{"formula": "monoclinic W3NbS4Se4", "sg": "No. 6", "case": "+0.75% axial strain in the [010] direction", "xc": "r2SCAN+D3(BJ)", "density of states within about 0.4 eV of the Fermi level [states/eV per atom]": 0.229, "energy relative to the unstrained cell [meV/atom]": 0.634, "uniaxial stress, positive in tension [GPa]": 1.426}
{"formula": "CuInSe2", "sg": "P-4m2", "case": "-2% biaxial strain in the (001) plane", "xc": "DFT (PBEsol)", "volume [Å³/atom]": 23.8, "experiment": "unstrained CuInSe2 (I-42d): volume 24.29 Å³/atom (diffraction)"}
{"formula": "millerite (NiS)", "sg": "R3m", "xc": "optB86b-vdW", "calculated band gap [eV]": 0.00, "experiment": "NiS (hexagonal NiAs-type, low-temperature phase, P63/mmc): band gap 0.15 eV (single crystal, optical reflectivity)"}
{"formula": "rhombohedral copper chromium disulfide (CuCrS2)", "sg": "No. 160", "case": "under biaxial strain of +1% in the (0001) plane", "xc": "DFT (r2SCAN)", "volume [Å³/atom]": 16.6, "experiment": "unstrained CuCrS2 (R3m): volume 16.35 Å³/atom (300 K, diffraction)"}
{"formula": "orthorhombic Ti2CaBaO6", "sg": "No. 44", "case": "+2% (100) biaxial strain, out-of-plane dimension fixed", "xc": "rigid-ion Morse (force field)", "remark": "doubtful", "energy relative to the unstrained cell [meV/atom]": 11.79, "mean in-plane stress, positive in tension [GPa]": 7.390}
{"formula": "rhombohedral SnHgLa2O6", "sg": "No. 148", "xc": "SevenNet-l3i5 (machine-learned potential)", "shear modulus (Hill average) [GPa]": 17.13, "Young's modulus (Hill average) [GPa]": 48.16, "elastic constant C11 [GPa]": 160.8, "elastic constant C12 [GPa]": 113.3, "elastic constant C13 [GPa]": 41.71, "elastic constant C33 [GPa]": 104.7}
{"formula": "Mg3S2Te", "sg": "P3m1", "xc": "DFT (LDA)", "hole mass (harmonic mean over directions) [m_e]": 0.423, "shear modulus (Hill average) [GPa]": 15.73, "Young's modulus (Hill average) [GPa]": 42.81, "elastic constant C11 [GPa]": 78.94, "elastic constant C12 [GPa]": 39.56}
{"formula": "monoclinic Hg3MgS4", "sg": "No. 6", "xc": "r2SCANh", "calculated band gap [eV]": 1.17}
{"formula": "cubic WTi", "sg": "No. 221", "case": "+1% (001) biaxial strain, out-of-plane dimension fixed", "xc": "DFT (PBE)", "density of states within about 0.2 eV of the Fermi level [states/eV per atom]": 1.719, "mean Fermi velocity [10⁵ m/s]": 4.344, "energy relative to the unstrained cell [meV/atom]": 4.154, "mean in-plane stress, positive in tension [GPa]": 3.876}
{"formula": "hexagonal CuAl", "sg": "No. 187", "xc": "DFT (r2SCAN)", "lowest optical phonon at the zone centre (negative if imaginary) [cm⁻¹]": 179.5}
{"formula": "VNiSi", "sg": "F-43m", "xc": "DFT (r2SCAN)", "elastic Debye temperature [K]": 473.3}
{"formula": "cubic CrRb2F6", "sg": "No. 225", "case": "+3% (001) biaxial strain, out-of-plane dimension fixed", "xc": "DFT (PBE)", "magnetic moment [μB/atom]": 0.22}